Simulation summary

| formula | space group | case | measured | theory | theoretical smallest direct gap [eV] |
|---|---|---|---|---|---|
| TiSiO4 (010) | No. 65 | film 9.4 angstroms in thickness | - | PBE | 0.627 |
| YAlO3 | R-3c | - | - | BLYP | 5.142 |
| CdCl2 | No. 166 | sheet, 4-layer stack | bulk CdCl2 (R-3m): band gap = 6.4 eV (single crystal, near-normal-incidence reflectance) | PBEsol+D3(BJ) | 3.524 |
| boehmite (HAlO2) | No. 36 | sheet, 1 layer thick | - | PBE+D3 | 4.643 |
| A-type Y2O3 (0001) | - | film 17.3 angstroms in thickness | bulk Y2O3 (cubic, Ia-3): band gap = 5.6 eV | WC | 4.296 |
| NbYO4 (001) | No. 13 | film 8.0 angstroms in thickness | bulk NbYO4 (monoclinic fergusonite, C2/c): band gap = 4.56 eV (powder, 300 K, diffuse reflectance) | PBE0@PBE | 6.336 |
| rhombohedral GeSe | - | sheet, 2-layer stack | GeSe (Pnma): smallest direct gap = 1.52 eV (nanostructure, 4 layers, diffuse reflectance) | HSE06@PBE | 2.114 |
| PtRb2S2 | No. 71 | - | - | HSE06 | 2.970 |
| Pb5Se3Te2 (100) | No. 12 | film 19.1 angstroms in thickness | - | LDA | 0.679 |
| Al3As2Sb | Imm2 | - | - | LDA | 1.035 |
| Al3NPAs | Imm2 | - | - | LAK | 1.108 |
| 3R-MoSe2 | R3m | sheet, 2 layers | bulk MoSe2 (P63/mmc): smallest direct gap = 1.42 eV (bulk) | r2SCAN+rVV10 | 1.585 |
| Al2InP2As (11-20) | No. 156 | film 6.0 angstroms in thickness | - | PBEsol | 0.593 |
| Ga2InAs3 | No. 44 | - | - | PBE0@PBE | 1.595 |
| CdO | - | (001) film, about 7 Å thick, with Mg for the outermost Cd | - | PBE | 2.023 |
| zinc-blende GaAs | F-43m | (110) surface, 6.0 Å film | bulk GaAs (zincblende, F-43m): band gap = 1.42 eV (298 K) | HSE03 | 1.336 |